DFT results

Crystal, Space group, Method, V/N [Å³/atom], experimental value
TiAgAl2, #119, r2SCAN+SOC, 16.2, -
MgTi2Ni3, #123, MACE-MPA-0 (machine-learned potential), 14.1, -
SrCuInSe3, #11, PBEsol, 23.9, -
RuPb2, #140, SevenNet-l3i5 (machine-learned potential), 22.6, -
Fe5Co4Ni, #83, EAM (force field), 11.4, -
KBr, #160, r²SCAN, 36.3, KBr (Fm-3m): volume 35.69 Å³/atom (diffraction)
Pt, -, MEAM (force field), 15.0, volume 15.08 Å³/atom (diffraction)
Ti6AlPb, #164, HSE06, 17.3, -